Simulation summary

We ran DFT (r2SCAN) on LuPd2Sn (Fm-3m, No. 225) and found that its volume is 18.6 Å³ per atom. In the lab, it shows a volume of 18.34 Å³/atom (diffraction). We ran PET-OMat-S (machine-learned potential) on LaAlGe (P4/nmm) and found that its volume is 23.3 Å³ per atom. When LaAlGe (I41md) is measured, the volume is 23.23 Å³/atom (diffraction). When A15 GeV3 is calculated with SevenNet-0 (machine-learned potential), the volume is 13.5 Å³ per atom. In the lab, it shows a volume of 13.61 Å³/atom (diffraction). When hexagonal close-packed sodium is calculated with DFT (LDA), the volume is 33.4 Å³ per atom. Experimentally, Na (P63/mmc) has a volume of 37.81 Å³/atom (5 K, diffraction). When O3-NaScO2 (R-3m) (+2% biaxial strain in the (0001) plane) is calculated with PET-OMat-S (machine-learned potential), the volume is 12.4 Å³ per atom. As measured, unstrained NaScO2 (R-3m) has a volume of 11.77 Å³/atom (diffraction). When B2 YZn (Pm-3m, No. 221) (+2% biaxial strain in the (001) plane) is calculated with SevenNet-0 (machine-learned potential), the volume is 23.4 Å³ per atom. As measured, unstrained YZn (Pm-3m) has a volume of 22.90 Å³/atom (diffraction). We ran GFN1-xTB (tight binding) on AsB2N (P-4m2, No. 115) (-1.5% uniaxial strain along [110]) and found that its volume is 9.5 Å³ per atom. We ran DFT (LDA) on WC-type NbN (P-6m2) (-2% uniaxial strain along [11-20]) and found that its volume is 10.4 Å³ per atom. As measured, unstrained NbN (P-6m2) has a volume of 10.44 Å³/atom (diffraction).